Simulation summary

PBEsol gives PaN (No. 194) a volume of 15 Å3/atom. WC predicts that NaBiO2 (No. 166) has an electron effective mass m* of 0.32 m0. PBE gives anatase TiO2 (+2% [001] uniaxial strain) a volume of 12 Å3/atom. In experiments on unstrained TiO2 (I41/amd), the volume is 11.17 Å³/atom (diffraction). PBEsol predicts that CuIn2SnO6 (No. 187) has a formation enthalpy of -1.3 eV/atom. HSE06 predicts that chalcopyrite AgGaS2 (P = 2 GPa) has a calculated minimum direct energy gap of 2.270 eV. In the lab, AgGaS2 (chalcopyrite, I-42d) at ambient pressure shows a band gap of 2.76 eV. HSE06 predicts that a freestanding sheet of Sc2SeTe2 (remark: doubtful) has a VBM depth below vacuum of 5.7 eV. PET-OMat-S (machine-learned potential) gives KSbF6 (No. 132) (P = 5 GPa) a volume of 15 Å3/atom. PBEsol predicts that cubic CdSe (No. 216) has a Voigt–Reuss–Hill shear modulus of 15.36 GPa, a VRH Young's modulus of 41.95 GPa, an elastic stiffness c11 of 63.74 GPa, an elastic stiffness c12 of 46.30 GPa and an elastic stiffness c44 of 22.43 GPa. In the lab, CdSe (F-43m) shows a Young's modulus of 53 GPa (film, on GaSb (211)B substrate, nanoindentation). In the lab, CdSe (P63mc) shows a shear modulus of 15.3 GPa. PET-OMat-S (machine-learned potential) predicts that RuCo2NiSi8 (No. 10) has a Voigt–Reuss–Hill shear modulus of 48.90 GPa, a VRH Young's modulus of 133.3 GPa, a Poisson's ratio from the Hill-averaged bulk and shear moduli of 0.363, a longitudinal wave speed c_L in a polycrystal of 6.679 km/s, a S-wave velocity of the polycrystalline material of 3.095 km/s and a θ_D from elastic constants of 434.6 K. PBE predicts that Dy3Mn2C6 (No. 176) has a volume of 13 Å3/atom. revPBE predicts that B2 MnRh has a total magnetic moment per atom of 2.1 μ_B/atom. LDA gives GeC (No. 194) (remark: doubtful: the gap is so narrow that the bands may be inverted) a reciprocal of the direction-averaged inverse hole effective mass of 0.484 m0. PBEsol gives Li12CrMoN8 (P-4m2) a density ρ of 2.767 g/cc, an average nearest-neighbor distance of 1.933 angstrom, a unit cell dimension a of 6.517 angstrom, a unit-cell edge length c of 4.849 angstrom and an average of the 4 shortest interatomic distances from the Cr site of 1.755 angstrom. PBE+D3(BJ) gives MgZnO2 (P3m1) a volume of 12 Å3/atom. PW91 predicts that Fe3Sn (No. 225) has a D(E) averaged from about 0.2 eV below to about 0.2 eV above E_F of 0.893 states/eV per atom, an average Fermi velocity of 3.270 10⁵ m/s, a near-E_F spin polarization of -41.98 % and a largest local magnetic moment (spin contribution) of 2.571 μ_B. Experimentally, Fe3Sn (P63/mmc) has an ordered moment of 2.27 μB (single crystal, for Fe, 2 K, SQUID saturation magnetisation per Fe). r²SCAN predicts that GaBP2 (P-4m2) (at 1.5 GPa) has a unit cell dimension a of 3.474 angstrom, a unit-cell edge length c of 5.127 angstrom, a density ρ of 3.823 g/cc, an average nearest-neighbor distance of 2.105 angstrom and an average of the 4 shortest interatomic distances from the B site of 2.046 angstrom.